First-principles data

LiSrBiTe (space group I4/mmm, no. 139) by r²SCAN+rVV10, from the optical spectrum => plasma energy of the free electrons 3.91 eV
Mg$_{2}$Pt$_{3}$AlGe$_{3}$ (space group I$\bar{4}$m2, no. 119) by r²SCAN, from the optical spectrum => plasma energy of the free electrons 6.21 eV
YZr3S6 (space group C2/m) by r²SCAN, from the optical spectrum => plasma energy of the free electrons 3.92 eV
Sc$_{2}$HfSe$_{4}$ (space group Cmmm, no. 65) by r²SCAN+rVV10, from the optical spectrum => plasma energy of the free electrons 4.15 eV
BaPd$_{2}$Pb$_{2}$ (space group P4/nmm, no. 129), wavelength: 532, thickness: 10 by PBEsol, from the optical spectrum => plasma energy of the free electrons 4.25 eV
Cu$_{2}$H (space group P$\bar{3}$m1, no. 164) by r²SCAN, from the optical spectrum => plasma energy of the free electrons 6.77 eV
Li$_{2}$CuAl (space group F$\bar{4}$3m, no. 216) by r²SCAN, from the optical spectrum => plasma energy of the free electrons 7.93 eV
Ca$_{2}$N (space group P$\bar{3}$m1, no. 164), wavelength: 633, thickness: 200 by PBEsol, from the optical spectrum => plasma energy of the free electrons 2.74 eV; vs experiment: Ca2N (R-3m): plasma energy 2.78 eV (Drude-Lorentz fit to reflectivity)
TiSCl (space group Pmmn), wavelength: 443, thickness: 10 by r²SCAN, from the optical spectrum => plasma energy of the free electrons 3.65 eV
NaTe (space group P6$_{3}$/mmc, no. 194) by r²SCAN+rVV10, from the optical spectrum => plasma energy of the free electrons 5.33 eV
Ba$_{2}$CaHg$_{2}$ (space group P4/mbm, no. 127) by r²SCAN+rVV10, from the optical spectrum => plasma energy of the free electrons 2.69 eV
LuMgPd (space group P$\bar{6}$2m, no. 189) by r²SCAN, from the optical spectrum => plasma energy of the free electrons 3.65 eV
CrB-type NbB (space group Cmcm) by r²SCAN, from the optical spectrum => plasma energy of the free electrons 4.88 eV
Ba$_{2}$Pd$_{4}$Sb$_{2}$Se (space group P$\bar{3}$m1, no. 164) by r²SCAN, from the optical spectrum => plasma energy of the free electrons 3.37 eV
TlPm2I2 (space group R-3m) by r²SCAN, from the optical spectrum => plasma energy of the free electrons 2.15 eV
MgCo6P4 (space group P-6m2) by r²SCAN, from the optical spectrum => plasma energy of the free electrons 2.33 eV